| formula | space group | system | theory | result | experiment |
|---|---|---|---|---|---|
| AuSScSe | P3m1 | 2D sheet, 3 layers | PBE+D3(BJ) | cleavage energy 0.46 J/m² | - |
| (100) ordered Ge₀.₅Si₀.₅O₂ surface | P4̄2₁m | 8.6 Å film | GGA-PBEsol | theoretical smallest direct gap 2.973 eV | - |
| (001) BFe surface | Pnma | 5.9 Å film | GGA-PBEsol | work function 4.82 eV | BFe (Pnma): work function 3.6 eV |
| (001) ordered Rb₀.₅Li₀.₅F surface | C2/c | 7.7 Å film | GGA-PBE | electron affinity 0.92 eV | - |
| HfS₂SeTeZr | C2 | - | rSCAN | mean electron mass 1.22 electron masses | - |
| rock-salt SrTe | Fm3̄m | - | rSCAN | theoretical band gap 2.04 eV | smallest direct gap 3.6 eV (optical spectroscopy) |
| Bi₂S₃ | R3̄m | 2D sheet, 3 layers | rev-vdW-DF2 | theoretical smallest direct gap 0.669 eV | Bi2S3 (Pnma): smallest direct gap 1.7 eV (electrodeposited film) |
| (112̄0) Cd₃S₂Se surface | P3m1 | 4.3 Å film | HSE | theoretical band gap 2.98 eV | - |